DFT results

TaSn in P6₃/mmc, No. 194; MACE-MPA-0 (machine-learned potential) (remark: without LO-TO splitting); highest zone-center phonon 184 cm-1
CuPt-ordered Ga2PAs in R3m; DFT-PBE (remark: without LO-TO splitting); highest zone-center phonon 337 cm-1
Li2SnN2 in P-3m1, +1.5% uniaxial strain along [0001]; DFT-PBEsol (remark: without LO-TO splitting); highest zone-center phonon 572 cm-1
SiGe in R3̄m, No. 166, under uniaxial strain of +1% in the [112̄0] direction; PET-MAD-S 1.6 (machine-learned potential) (remark: without LO-TO splitting); highest zone-center phonon 486 cm-1 [experiment: Si0.5Ge0.5 (diamond-type random alloy, Fd-3m): highest zone-centre phonon 490 cm⁻¹ (film, 300 K, Raman scattering)]
SnWO₅ in I4mm, No. 107; DFT-PBE (remark: without LO-TO splitting); highest zone-center phonon 991 cm-1
SnGeSSe in R3m, No. 160; DFT-PBEsol (remark: without LO-TO splitting); highest zone-center phonon 205 cm-1
Ta₃NbC₄ in Cmmm, No. 65; PET-OMat-S (machine-learned potential) (remark: without LO-TO splitting); highest zone-center phonon 657 cm-1
CuAl₃ in C2/m, No. 12, under uniaxial strain of +2.4% in the [100] direction; DFT-PBEsol (remark: without LO-TO splitting); highest zone-center phonon 355 cm-1
1T-SnSe₂ in P3̄m1, No. 164, -1.5% (0001) biaxial strain, out-of-plane dimension fixed; PBE+D3(BJ) (remark: without LO-TO splitting); highest zone-center phonon 247 cm-1
CoAl in P2₁3, No. 198; MACE-MPA-0 (machine-learned potential) (remark: without LO-TO splitting); highest zone-center phonon 360 cm-1
Sn₂SSe in R3̄m, No. 166; DFT-PBE (remark: without LO-TO splitting); highest zone-center phonon 175 cm-1
Al4As3Sb in Amm2; GFN1-xTB (tight binding) (remark: without LO-TO splitting); highest zone-center phonon 369 cm-1
Pd₂Mg₃ in P3̄m1, No. 164; DFT-PBEsol (remark: without LO-TO splitting); highest zone-center phonon 289 cm-1
AlAg in R-3m, on the lattice of AlCu; DFT (LDA) (remark: without LO-TO splitting); highest zone-center phonon 436 cm-1
C, two-dimensional crystal, uniaxially strained in-plane by -1%, normal to a shortest lattice vector; DFT-PBE (remark: doubtful: the k-mesh, or the interpolation on it, may be too coarse; without LO-TO splitting); highest zone-center phonon 1613 cm-1
VNiZn in Imm2, No. 44; PET-OMat-S (machine-learned potential) (remark: without LO-TO splitting); highest zone-center phonon 275 cm-1